Simulation summary

PbAu₂F₈ (lead gold fluoride) (space group P1̄) was studied in Boltzmann equation in r²SCAN+rVV10, where its share of the lattice thermal conductivity that is tunnelling between modes at 300 K by the Boltzmann equation in r2SCAN equals 11.66 %, its ratio of the best direction's lattice thermal conductivity to the worst's at 300 K by the Boltzmann equation in r2SCAN equals 3.20, its lattice thermal conductivity in its worst direction at 300 K by the Boltzmann equation in r2SCAN equals 1.09 W/(m K), its mean width of the phonons, as a share of their frequency, at 300 K by the Boltzmann equation in r2SCAN equals 4.22 % and its mean lattice thermal conductivity in r2SCAN with dispersion forces at 300 K equals 2.15 W/(m K). Within Boltzmann equation in r²SCAN, LiGe₃SbTe₅ (space group Cm) (temperature: 300) is found to have a mean lattice thermal conductivity at 300 K by the Boltzmann equation in r2SCAN of 0.74 W/(m K), a lattice thermal conductivity in r2SCAN at 300 K in the worst direction of 0.424 W/(m K), a ratio of the best direction's lattice thermal conductivity to the worst's at 300 K by the Boltzmann equation in r2SCAN of 2.38, a mean width of the phonons, as a share of their frequency, at 300 K by the Boltzmann equation in r2SCAN of 7.24 % and a share of the lattice thermal conductivity that is tunnelling between modes at 300 K by the Boltzmann equation in r2SCAN of 29.71 %. The (001) face of Cu₂MgSnS₄ (copper magnesium tin sulfide) (space group I4̄2m) was studied in r2SCAN, where its ionization energy equals 5.1 eV. Ti2ZnN (space group P63/mmc) was studied in PBEsol, where its magnetic moment equals 0.0 μB per atom. Ni₂Ir intermetallic (space group Immm) was studied in r2SCAN, where its largest atomic moment equals 0.86 μB, its magnetisation equals 0.79 T, its size of the spin polarisation at Fermi level equals 26 % and its lead of parallel spins over the best other order equals 56 meV per magnetic atom. CaCu5-type ThFe₅ was studied in r2SCAN, where its volume equals 15 Å³ per atom. Experiment gives ThFe5 (P6/mmm) a volume of 15.34 Å³/atom (diffraction). Within r2SCAN, the (02-21) surface of TmLu2Fe9 (space group R-3m) is found to have a surface energy of 1.9 J/m². Within r2SCAN, the LiSb₃O₈(001) surface (space group P2₁/c) is found to have an ionization energy of 7.6 eV. Rb2CuTaTe4 (space group Fddd) was studied in Boltzmann equation in r²SCAN+rVV10, where its share of the lattice thermal conductivity that is tunnelling between modes at 300 K by the Boltzmann equation in r2SCAN equals 21.61 %, its ratio of the best direction's lattice thermal conductivity to the worst's at 300 K by the Boltzmann equation in r2SCAN equals 2.84, its lattice thermal conductivity in its worst direction at 300 K by the Boltzmann equation in r2SCAN equals 0.25 W/(m K), its mean width of the phonons, as a share of their frequency, at 300 K by the Boltzmann equation in r2SCAN equals 5.24 % and its mean lattice thermal conductivity at 300 K by the Boltzmann equation in r2SCAN equals 0.47 W/(m K). Within r2SCAN, Ba4GaO (space group P21/m) is found to have a magnetic moment of 0.0 μB per atom. MnRh₄In₃ intermetallic (space group P4/mmm) was studied in Meep, on r²SCAN, where its contrast of the mask's dense lines equals 98.8 % and its mask's difference in best focus between two pitches equals 6.0 nm. Within r²SCAN+rVV10, GeSe (germanium selenide) (space group Cmcm) is found to have a magnetic moment of 0.0 μB per atom.